Task: estimate the BLYP result for 4H-Ge.
Answer: volume per atom 26 Å³ per atom
Experiment gives Ge (Fd-3m) a volume of 22.64 Å³/atom (298 K, diffraction).

Q: What does PBEsol give for In2GaP3 (I-4m2) (in the unit cell of In2GaAs3)?
A: The average nearest-neighbour interatomic distance is 2.556 Å and the ⟨d_NN⟩ (P site, 4-fold coordination) is 2.578 Å.

Q: What does PBE give for BaCd (Pm-3m)?
A: The volume per atom is 39 Å³ per atom.

Task: estimate the SCAN result for NbWS2Te2 (P-6m2).
Answer: density of states within about 0.2 eV of the Fermi energy 0.663 states/eV per atom

Task: estimate the LDA result for TiSiO4 (Cmmm) (-3% biaxial strain in the (001) plane).
Answer: cell parameter a 6.008 Å, b-axis lattice constant 6.055 Å, unit-cell parameter c 2.826 Å, D_calc 4.521 g/cm³, average nearest-neighbour interatomic distance 1.786 Å and shortest Si–X distance (X in the first shell) 1.736 Å

Q: What does r2SCAN give for Ga4I7 (R-3m)?
A: The volume per atom is 41 Å³ per atom.

Task: estimate the vdW-DF-cx result for Ni3Au3Sn2 (Amm2).
Answer: formation energy 0.1 eV per atom

Q: What does PBE give for TaNbCN (P3m1) (+1.2% biaxial strain in the (0001) plane)?
A: The density of states within about 0.2 eV of the Fermi energy is 0.424 states/eV per atom and the mean magnitude of the group velocity on the Fermi surface is 4.590 10⁵ m/s.

Q: What does r2SCAN give for SrAl2SnO6 (I-42m)?
A: The conduction-band effective mass is 0.37 m₀.

Q: What does GFN1-xTB (tight binding) give for In8P7As (R3)?
A: The volume per atom is 24 Å³ per atom.

Q: What does rVV10 give for Ag (C2/m) (-2.4% isotropic strain within the (001) plane)?
A: The density of states within about 0.2 eV of the Fermi energy is 0.277 states/eV per atom, the mean magnitude of the group velocity on the Fermi surface is 13.94 10⁵ m/s, the strain energy per atom is 6.222 meV per atom and the average in-plane stress (tensile positive) is -2.359 GPa.

Task: estimate the MACE-MPA-0 (machine-learned potential) result for IrPtCuAl3 (P4mm).
Answer: formation energy -0.7 eV per atom